{"compound": "Ru₂WTi", "space_group": "P4/mmm", "method": "GGA-PBEsol", "average volume per atom [A^3/atom]": 14}
{"compound": "HfZrCu2Si4", "space_group": "P4mm", "method": "GGA-PBEsol", "average volume per atom [A^3/atom]": 15}
{"compound": "Mg2CdIn2SiO8", "space_group": "Cm", "method": "SevenNet-0 (machine-learned potential)", "average volume per atom [A^3/atom]": 12}
{"compound": "RuAs", "space_group": "Pnma", "method": "r²SCAN", "average volume per atom [A^3/atom]": 15}
{"compound": "SiC3", "space_group": "P-4m2", "method": "PET-OMat-S (machine-learned potential)", "average volume per atom [A^3/atom]": 8}
{"compound": "TiZrHfS₆", "space_group": "R3", "method": "r²SCAN+D3(BJ)", "average volume per atom [A^3/atom]": 21}
{"compound": "InKSe₂", "space_group": "I4̄2d", "method": "GGA-PBEsol", "average volume per atom [A^3/atom]": 33, "experiment": "InKSe2 (C2/c): volume = 31.17 Å³/atom (diffraction)"}
{"compound": "Ge-I", "method": "AM05", "average volume per atom [A^3/atom]": 23, "experiment": "volume = 22.64 Å³/atom (298 K, diffraction)"}
{"compound": "Sn₈AuPt", "space_group": "C222", "method": "SevenNet-0 (machine-learned potential)", "average volume per atom [A^3/atom]": 26}
{"compound": "AlZn3", "space_group": "P63/mmc", "method": "GGA-PBEsol", "average volume per atom [A^3/atom]": 15}
{"compound": "NbSb2", "space_group": "C2/m", "method": "PET-OMAD-S (machine-learned potential)", "average volume per atom [A^3/atom]": 22, "experiment": "volume = 22.35 Å³/atom (diffraction)"}
{"compound": "ordered Cd₀.₇₅Hg₀.₂₅Se", "space_group": "P4̄3m", "method": "PET-OMat-S (machine-learned potential)", "average volume per atom [A^3/atom]": 30}